Calculated properties

We ran HSE on a (110) film of Cs2NaScH6 (about 9 Å thick, with I for the outermost H) and found that its theoretical band gap is 0.00 eV.

We ran HSE on the (11-20) surface of Y3PSe2 (space group P-3m1) (8.0 Å film) and found that its density of states within about 0.2 eV of the Fermi level is 0.472 states/eV per atom.

We ran HSE on a (110) film of BaSrIn (about 14 Å thick, with Na for the outermost Ba) and found that its work function is 2.74 eV.

We ran r²SCAN on a neutral Ru antisite on the P site (RuP) in trigonal Ru3P2 (space group P-3m1) (simulation box of 30 atoms) and found that its density of states within about 0.4 eV of the Fermi level is 0.544 states/eV per atom.

When tetragonal YTiNbIr2 (space group I-4m2) is calculated with PET-OMAD-S (machine-learned potential) (remark: without LO-TO splitting), the highest zone-center phonon frequency is 285 cm⁻¹.

We ran PET-OMat-S (machine-learned potential) on Ta incorporated on the Ca sublattice (TaCa) in monoclinic Ca2GdO3 (space group C2/m) (1 out of 8) and found that its substitution energy is 4.02 eV.

We ran vdW-DF3-opt1 on the (110) surface of V8Au (space group I4/mmm) (18.8 Å film) and found that its theoretical band gap is 0.00 eV.

When a neutral Cl-site vacancy (VCl) in rhombohedral Rb2MnHgCl6 (space group R-3) (simulation box of 30 atoms) is calculated with HSE (remark: not the ground state), the theoretical widest gap near the Fermi level is 1.119 eV, the theoretical gap between filled and empty levels is 1.050 eV, the net spin moment of the cell is 14 μB and the largest spin moment on one atom is 4.537 μB.

When B2 HfRu is calculated with r²SCAN, the volume is 16.8 Å³ per atom. As measured, it has a volume of 16.90 Å³/atom (diffraction).

We ran r²SCAN on a neutral Pb antisite on the Ba site (PbBa) in tetragonal Ba2PbRuO6 (space group I4/m) (pure-element reservoirs, 30-atom supercell) and found that its formation energy is 4.38 eV.

When monoclinic H4FeO2Br2 (space group C2/m) is calculated with r²SCAN, the largest spin moment on one atom is 3.493 μB.

When tetragonal FeIr3AgRh11 (space group P4/mmm) is calculated with DFT-LDA, the density of states within about 0.4 eV of the Fermi level is 1.277 states/eV per atom, the spin polarisation near the Fermi level is -2.99 % and the largest spin moment on one atom is 2.922 μB.

We ran HSE on the (100) surface of tetragonal ZrVAg (space group P4/nmm) (10.7 Å thick) and found that its work function is 3.51 eV.

We ran r²SCAN+D3(BJ) on a two-dimensional (2D) nanosheet of monoclinic In4Se3S (space group Pm) (1 ML) and found that its hole mass (harmonic mean over directions) is 4.147 m_e.

When orthorhombic Ca5Sn3H (space group Fmmm) is calculated with r²SCAN, the density of states within about 0.4 eV of the Fermi level is 0.451 states/eV per atom.

We ran DFT-LDA on tetragonal V3Rh2Pt (space group P4/mmm) and found that its density of states within about 0.2 eV of the Fermi level is 1.052 states/eV per atom.